{"formula": "anatase-type tin dioxide", "sg": "#141", "xc": "DFT-r2SCAN", "V/N [Å³/atom]": 14, "expt.": "SnO2 (P42/mnm): volume 11.92 Å³/atom (diffraction)"}
{"formula": "NiP2", "sg": "Pnnm", "xc": "DFT-PBEsol", "V/N [Å³/atom]": 13, "expt.": "NiP2 (C2/c): volume 14.50 Å³/atom (diffraction)"}